Simulation summary

Formula, Symmetry, System, Method, Remark, Result, experimental value
NbTi₇N₈, C2/m, -, rSCAN, -, mean density of states in a window of roughly ±0.4 eV centred on E_F 0.419 states/eV per atom, -
Ti₅Ge₃, P6₃/mcm, "(0001) biaxial strain, ε = +1%", PBEsol, -, mean density of states in a window of roughly ±0.4 eV centred on E_F 0.729 states/eV per atom; strain energy 2.735 meV atom⁻¹; ⟨σ_∥⟩ (tension positive) 3.595 GPa, -
WMo2N3, P-3m1, -, PBE, -, mean density of states in a window of roughly ±0.4 eV centred on E_F 0.471 states/eV per atom, -
Ga₄Ag, Ccce, -, PBE, -, mean density of states in a window of roughly ±0.4 eV centred on E_F 0.363 states/eV per atom, -
Ag₂RbCsF₆, P4/mmm, "P4/mmm-ordered, unlike-pair fraction 33%", r2SCAN, "doubtful: the cells may differ in a second way, such as a distortion that only some of them made, so their differences needn't come from the stated change", mean density of states in a window of roughly ±0.4 eV centred on E_F 0.282 states/eV per atom; energy per atom referenced to the I422 atomic arrangement -0.521 meV atom⁻¹, -
Ga₂NAs, Pm, in the unit cell of Ga₂NP, PBEsol, -, mean density of states in a window of roughly ±0.4 eV centred on E_F 0.086 states/eV per atom, -
ZnSb2, Pa-3, -, PBEsol, -, mean density of states in a window of roughly ±0.4 eV centred on E_F 0.504 states/eV per atom, -
Ag₃La, R3̄m, at 12 GPa, PBE, -, mean density of states in a window of roughly ±0.4 eV centred on E_F 0.636 states/eV per atom, -
SnCr₃O₈, C2/m, at 6 GPa, PBEsol, -, mean density of states in a window of roughly ±0.4 eV centred on E_F 0.303 states/eV per atom; DOS spin polarization near E_F 98.10 %; largest on-site spin moment 2.025 μ_B, -
ReSn₂WS₈, P3m1, -, LDA, -, mean density of states in a window of roughly ±0.4 eV centred on E_F 0.232 states/eV per atom, -
hexagonal Laves phase Os₂Y, -, "(0001) biaxial strain, ε = -4.5%", LDA, -, mean density of states in a window of roughly ±0.4 eV centred on E_F 0.689 states/eV per atom; strain energy 100.7 meV atom⁻¹; ⟨σ_∥⟩ (tension positive) -23.19 GPa, -
face-centered cubic Li, -, -, PBE, -, mean density of states in a window of roughly ±0.4 eV centred on E_F 0.474 states/eV per atom, -
TiMoN2, Cc, -, PBEsol, -, mean density of states in a window of roughly ±0.4 eV centred on E_F 0.393 states/eV per atom, -
Ni₉Fe₂Mn, P3̄m1, -1.5% [112̄0] uniaxial strain, PBEsol, -, mean density of states in a window of roughly ±0.4 eV centred on E_F 0.829 states/eV per atom; DOS spin polarization near E_F -32.55 %; largest on-site spin moment 3.056 μ_B; strain energy 2.421 meV atom⁻¹; longitudinal stress in uniaxial tension (+) or compression (−) -4.952 GPa, -
TiV₂HfSi₈, Cm, "(001) biaxial strain, ε = -0.5%", LDA, -, mean density of states in a window of roughly ±0.4 eV centred on E_F 0.464 states/eV per atom, -
FePt₃, P4/mmm, -, PW91, -, mean density of states in a window of roughly ±0.4 eV centred on E_F 0.918 states/eV per atom; largest on-site spin moment 3.337 μ_B, "FePt3 (Pm-3m): ordered moment 3.3 μB (for Fe, in the phase with alternating ferromagnetic (110) sheets, on a bulk sample)"
ZrWS₃Se, P3m1, -, LDA, -, mean density of states in a window of roughly ±0.4 eV centred on E_F 0.270 states/eV per atom, -
CSi₅, Amm2, -, r2SCAN, -, mean density of states in a window of roughly ±0.4 eV centred on E_F 0.075 states/eV per atom, -
Hf₃CN₂, C2/m, -, r2SCAN, -, mean density of states in a window of roughly ±0.4 eV centred on E_F 0.243 states/eV per atom, -
Lu2Ni3Si5, Ibam, +2% uniaxial strain along [010], r2SCAN, -, mean density of states in a window of roughly ±0.4 eV centred on E_F 0.257 states/eV per atom, -
Al₄CuRu, P2₁/m, -, r2SCAN, -, mean density of states in a window of roughly ±0.4 eV centred on E_F 0.386 states/eV per atom, -
Al₆Ta₅Ti, P2/m, at 12 GPa, r2SCAN+rVV10, -, mean density of states in a window of roughly ±0.4 eV centred on E_F 0.418 states/eV per atom, -
HfTaSi4, P2/c, -, PBEsol, -, mean density of states in a window of roughly ±0.4 eV centred on E_F 0.249 states/eV per atom, -
TiMn2, P63/mmc, -1.5% uniaxial strain along [1-100], PBE, -, mean density of states in a window of roughly ±0.4 eV centred on E_F 1.259 states/eV per atom, -
Ni₂Co₂SiGe, Pm, -, PBE, -, mean density of states in a window of roughly ±0.4 eV centred on E_F 0.741 states/eV per atom; DOS spin polarization near E_F -22.81 %; largest on-site spin moment 0.594 μ_B, -
In, R3̄m, -, PBE, -, mean density of states in a window of roughly ±0.4 eV centred on E_F 0.455 states/eV per atom, -
NiCo₃Si₈, Cmmm, -, TPSS, -, mean density of states in a window of roughly ±0.4 eV centred on E_F 0.276 states/eV per atom, -
Al₃Ta₃C₅, P6₃/mmc, in the unit cell of Zr₃Al₃C₅, PBE, -, mean density of states in a window of roughly ±0.4 eV centred on E_F 0.298 states/eV per atom, -
Nb₃TaC₄, Pmm2, in the unit cell of TaNb₃N₄, PBEsol, -, mean density of states in a window of roughly ±0.4 eV centred on E_F 0.265 states/eV per atom, -
MoTiTa₂O₈, Imm2, -, PBE, -, mean density of states in a window of roughly ±0.4 eV centred on E_F 0.339 states/eV per atom; DOS spin polarization near E_F 12.18 %, -
Ti₃HfSi₄, P2₁/m, "uniaxial strain ∥ [100]: -2.25%, transverse dimensions constant", PBEsol, -, mean density of states in a window of roughly ±0.4 eV centred on E_F 0.378 states/eV per atom, -
Nb₂ZrHfO₈, Pmm2, "(001) biaxial strain, ε = +0.75%", PBEsol, "doubtful: the average over energy may be far from the value at the Fermi level itself, and can even change the other way", mean density of states in a window of roughly ±0.4 eV centred on E_F 0.508 states/eV per atom, -